Computed values

DFT-r2SCAN predicts that Ga₅AlSb₆ (space group No. 156) (+1.5% biaxial strain parallel to (11-20)) has a perpendicular strain ε_⊥ along the (11-20) normal of -0.742 %.
PET-MAD-S 1.6 (machine-learned potential) gives In₂CTe (space group No. 160) (+1.5% biaxial strain parallel to (0001)) an atomic volume of 25.4 Å³/atom.
rev-vdW-DF2 predicts that ZrSSe (space group P3m1) has a formation enthalpy of -1.60 eV/atom.
MACE-MPA-0 (machine-learned potential) predicts that Co2IrNiAs2 (space group P-62m) (-2% biaxial strain in the (0001) plane) has an E_strain of 8.537 meV atom⁻¹ and an average in-plane stress (tensile positive) of -5.441 GPa.
DFT-PBEsol gives CoRuAl₂ (space group No. 123) (under uniaxial strain of +3% in the [001] direction, other dimensions fixed) a mean nearest-neighbour (NN) spacing of 2.529 Å, a minimum first-shell distance around Ru of 2.573 Å and a distance from Ru to its farthest first-shell neighbor of 2.573 Å.
AM05 predicts that cubic BAs has a calculated smallest direct gap of 3.211 eV. Experimentally, BAs (F-43m) has a smallest direct gap of 4.12 eV (zinc blende, 300 K, spectroscopic ellipsometry).
DFT-PBE predicts that Ta₂W₂CN₃ (space group No. 156) has an average DOS within approximately ±0.2 eV of the Fermi level of 0.246 states/eV per atom.
revPBE predicts that Y₂MnSe₄ (space group No. 227) has a magnetic moment per atom of 0.71 μB/atom.
r²SCAN+rVV10 gives Al₂B₄N₅P (space group No. 38) an average DOS within approximately ±0.4 eV of the Fermi level of 0.109 states/eV per atom.
LAK gives Mg₄VN₄ (space group No. 215) (+1.2% biaxial strain parallel to (110)) a calculated E_g of 0.00 eV.
LAK predicts that YAl₃O₆ (space group No. 146) (remark: doubtful: it includes the strain energy of another functional's geometry) has a formation enthalpy of -3.39 eV/atom.
DFT-PBE gives CuInS₂ (space group No. 194) (remark: doubtful) a hole effective mass (harmonic mean over directions) of 0.792 m₀. Experiment gives CuInS2 (roquesite, I-42d) a hole mass of 1.3 m_e (Hall effect).
DFT-PBE gives a 2D sheet of ZrPtS₂Se₂ (both in-plane lattice constants changed by +0.8%) (remark: doubtful: the k-points may have missed a band edge, or a crossing of bands) a m_e* of 0.43 m₀.
rSCAN gives HfTaN₂ (space group No. 187) (under 4 GPa) an atomic volume of 10.9 Å³/atom.
SevenNet-l3i5 (machine-learned potential) predicts that Mg₆SiO₈ (space group No. 186) has a formation enthalpy of -2.13 eV/atom.
TPSS predicts that rutile GeO₂ (space group No. 136) (under 12 GPa) has a lowest zone-center optical phonon frequency (negative if imaginary) of 114.2 1/cm.